Simulation summary

Mg₂AuSn (P4/mmm, no. 123), Ni_Au defect, on 1 of 8 sublattice sites | r2SCAN | cell length a 3.300 Å | lattice parameter c 7.443 Å | average distance from the dopant site to its 8 nearest neighbors 2.752 Å | relative change in volume per atom -1.769 %
anti-ReO3-type Na₃N | r2SCAN | cell length a 4.713 Å | theoretical density 1.316 g cm⁻³ | ⟨dNN⟩ 2.357 Å | average distance from Na to its 2 nearest neighbors 2.357 Å; vs lab value: a = 4.725 Å (293 K, diffraction)
Sn₃Ge₈Si (Cm, no. 8), C_Ge defect (site 8 of 8), on 1 of 24 sublattice sites | r2SCAN | cell length a 15.27 Å | b 4.100 Å | lattice parameter c 9.844 Å | average distance from the dopant site to its 4 nearest neighbors 2.181 Å | relative change in volume per atom -2.932 %
MgAu8Ga2 (P-1) | r2SCAN | cell length a 4.008 Å | b 6.633 Å | lattice parameter c 7.881 Å
Hf₂TiCN₂ (P3̄m1, no. 164), Zr_Hf defect, on 1 of 8 sublattice sites | r2SCAN | cell length a 3.178 Å | lattice parameter c 7.708 Å | average distance from the dopant site to its 6 nearest neighbors 2.289 Å | relative change in volume per atom 0.430 %
Te₃P₄ (C2/m, no. 12) | rev-vdW-DF2 | cell length a 6.678 Å | b 3.829 Å | lattice parameter c 12.50 Å | theoretical density 5.343 g cm⁻³ | ⟨dNN⟩ 2.662 Å | average distance from P to its 3 nearest neighbors 2.599 Å
RhPt2B (Pmmn) | r2SCAN | cell length a 2.794 Å | b 7.782 Å | lattice parameter c 4.808 Å
LaCu₄Ga₆ (P6̄m2, no. 187), Si_Ga defect (12-fold site), on 1 of 18 sublattice sites | r2SCAN | cell length a 7.038 Å | lattice parameter c 4.064 Å | average distance from the dopant site to its 12 nearest neighbors 2.823 Å | relative change in volume per atom -0.316 %